h-boron nitride (P63/mmc), at 2 GPa by rev-vdW-DF2 → mean atomic volume 9 Å^3/atom; vs lab value: BN (P63/mmc) at ambient pressure: volume 9.04 Å³/atom (diffraction)
TiCoNi2Al2 (P3m1), +3% biaxial strain in the (0001) plane by MACE-MPA-0 (machine-learned potential) → mean atomic volume 13 Å^3/atom